With DFT-r2SCAN, we obtain for BSb3N (P321) an atomic volume of 23 Å³ per atom. With DFT-r2SCAN, we obtain for TiFe3Co8Si4 (Pm-3m) an atomic volume of 11 Å³ per atom. Calculations on TcAlSi (P4/nmm) with HSEsol yield an atomic volume of 13 Å³ per atom. With r²SCAN+rVV10, we obtain for La2TeI2 (R-3m) an atomic volume of 39 Å³ per atom. Calculations on MgCdZnAs2 (I41/acd) with DFT-r2SCAN yield an atomic volume of 23 Å³ per atom. Calculations on Mg2HfN2 (P-3m1) with r²SCAN+rVV10 yield an atomic volume of 13 Å³ per atom. Calculations on Cu2ZnBSe3Cl (Pmn21) with DFT-HSE06 yield an atomic volume of 20 Å³ per atom. Calculations on CaLaZnNbN4 (I-4) with DFT-r2SCAN yield an atomic volume of 15 Å³ per atom. Calculations on CdV4O11 (C2/m) with DFT-r2SCAN yield an atomic volume of 14 Å³ per atom. With HSEsol, we obtain for HgCd3In2As2S4 (P1) an atomic volume of 26 Å³ per atom. With r²SCAN+U, we obtain for CaFe3Ti4O12 (R3) an atomic volume of 10 Å³ per atom. With DFT-r2SCAN, we obtain for aluminum oxyhydroxide (Pmn21) an atomic volume of 7 Å³ per atom. When AlO(OH) (Pmn21) is measured, the volume is 7.05 Å³/atom (diffraction). With r²SCAN+rVV10, we obtain for Rb2BrCl5 (Pmn21) an atomic volume of 30 Å³ per atom. Calculations on K4LiAlO4 (Pbca) with DFT-r2SCAN yield an atomic volume of 16 Å³ per atom. With r²SCAN+rVV10, we obtain for InSn4Sb7 (P3m1) an atomic volume of 29 Å³ per atom. Calculations on indium tellurate (P321) with DFT-HSE06 yield an atomic volume of 12 Å³ per atom.